First-principles data

Crystal & Symmetry & System & Method & Remark & Result & experimental value \\
\hline
tetragonal Fe$_2$RhCoAl$_4$ & P4/mmm & - & PBE & - & spin polarization near the Fermi level -64.30 %; largest on-site spin moment 0.708 μ_B & - \\
hexagonal Hf$_2$Co$_{12}$P$_7$ & P$\bar{6}$ & - & PBEsol & doubtful: the average over energy may be far from the value at the Fermi level itself, and can even change the other way & spin polarization near the Fermi level -14.01 % & - \\
cubic BaRuO$_3$ & - & -1% uniaxial strain along [111] & revPBE & - & spin polarization near the Fermi level 0.09 % & - \\
Sr2NiWO6 & P4/mbm & - & PBEsol & - & spin polarization near the Fermi level -44.17 %; largest on-site spin moment 0.704 μ_B; E − E(I4/m ordering) 81.40 meV per atom & Sr2NiWO6 (tetragonal B-site ordered double perovskite, I4/m): ordered moment = 1.9 μB (for Ni, 1.5 K, neutron powder diffraction) \\
La2MnAlO6 & P4/mmm & at 12 GPa & r²SCAN & doubtful & spin polarization near the Fermi level 59.74 %; largest on-site spin moment 3.199 μ_B & - \\
hexagonal PdCo$_2$RuGe$_2$ & P$\bar{6}$m2 & - & PBE & - & spin polarization near the Fermi level -49.53 %; largest on-site spin moment 1.260 μ_B & - \\
Cu2CdSnO4 & P-3m1 & at 4 GPa & PBEsol & - & spin polarization near the Fermi level -32.25 %; largest on-site spin moment 0.170 μ_B & - \\
tetragonal SrMnSi$_2$ & I4/mmm & at 2 GPa & PBE & - & spin polarization near the Fermi level -31.49 %; largest on-site spin moment 2.148 μ_B & - \\
SrCoOS & Pmmm & - & PBE & doubtful & spin polarization near the Fermi level -76.83 %; largest on-site spin moment 1.858 μ_B & - \\
orthorhombic Fe$_3$Co$_2$ & Fmmm & - & PBEsol & - & spin polarization near the Fermi level -35.37 %; largest on-site spin moment 2.381 μ_B & - \\
MgNd2Cu2 & P4/mbm & -1.6% biaxial strain in the (001) plane & PBEsol & - & spin polarization near the Fermi level 82.05 %; largest on-site spin moment 3.169 μ_B; mean biaxial stress (tension positive) -0.687 GPa & - \\
hexagonal CrVAs2Cl2 & P-6m2, no. 187 & uniaxial [11-20] strain of +1%, laterally clamped & LDA & - & spin polarization near the Fermi level 29.97 % & - \\
cubic VGe$_3$ & Pm$\bar{3}$n & -0.75% uniaxial strain along [111] & PBEsol & doubtful & spin polarization near the Fermi level -39.74 % & - \\
cubic Ti$_4$Co$_7$Al$_6$ & Im$\bar{3}$m & - & PBE & doubtful & spin polarization near the Fermi level -24.81 % & - \\
hexagonal NbCrN$_2$ & P$\bar{6}$m2 & on the lattice of NbVN2 & PBE & doubtful & spin polarization near the Fermi level 74.78 % & - \\
monoclinic Pt$_2$MgCoO$_4$ & P2/m & - & PBE+rVV10L & - & spin polarization near the Fermi level -14.07 %; largest on-site spin moment 0.141 μ_B & - \\
orthorhombic InGa$_2$TiSb$_4$ & Pmm2 & - & PBEsol & - & spin polarization near the Fermi level 85.76 %; largest on-site spin moment 0.725 μ_B & - \\
rhombohedral MgNiFe4O8 & R3m, no. 160 & [11-20]–[0001] shear strain: +1.12% & PBE & - & spin polarization near the Fermi level -12.44 %; largest on-site spin moment 3.856 μ_B; shearing stress 0.525 GPa & - \\
orthorhombic BaCoSO & Cmcm & -1% biaxial strain in the (100) plane & PBE & doubtful & spin polarization near the Fermi level -90.37 % & - \\
tetragonal Fe$_2$Co$_3$Ag$_3$ & P4mm & +1.5% uniaxial strain along [001] & PBEsol & doubtful & spin polarization near the Fermi level -51.65 % & - \\
rhombohedral Li$_3$Fe$_3$PdO$_8$ & R$\bar{3}$m & - & PBEsol & - & spin polarization near the Fermi level -6.50 %; largest on-site spin moment 3.756 μ_B & - \\
tetragonal KFe$_2$Sb$_2$ & I4/mmm & - & SCAN & - & spin polarization near the Fermi level -12.16 %; largest on-site spin moment 2.313 μ_B & - \\
tetragonal Ca$_2$TiVO$_6$ & P4/mmm & - & WC & - & spin polarization near the Fermi level 43.53 % & - \\
Zr2V3N5 & R-3m & - & PBE & - & spin polarization near the Fermi level 5.23 %; largest on-site spin moment 0.531 μ_B & - \\
ZnNi$_2$O$_4$ spinel & - & - & PBEsol & doubtful: the average over energy may be far from the value at the Fermi level itself, and can even change the other way & spin polarization near the Fermi level 83.52 % & - \\
Bi2RuFeO6 & R3 & - & PBE & not the ground state; doubtful & spin polarization near the Fermi level 35.58 % & - \\
tetragonal Fe$_2$CoNi & P4/mmm & - & PBE & doubtful & spin polarization near the Fermi level -68.79 % & - \\
trigonal Mn$_3$Co$_6$Ga$_2$Si & P$\bar{3}$m1 & - & PBEsol & doubtful: the average over energy may be far from the value at the Fermi level itself, and can even change the other way & spin polarization near the Fermi level 69.14 % & - \\
VSnSe$_4$ & - & nanosheet & PBEsol & doubtful & spin polarization near the Fermi level 17.10 % & - \\
tetragonal Nd$_2$SbO$_2$ & I4/mmm & +1% biaxial strain in the (110) plane & PBE & - & spin polarization near the Fermi level 91.33 %; largest on-site spin moment 2.906 μ_B & - \\
trigonal Fe$_2$Ni & P$\bar{3}$m1 & - & PBEsol & doubtful & spin polarization near the Fermi level -51.05 % & - \\
tetragonal Fe$_5$Co$_3$Ni$_2$ & P4/mmm & - & LDA & - & spin polarization near the Fermi level -64.59 %; largest on-site spin moment 2.563 μ_B & - \\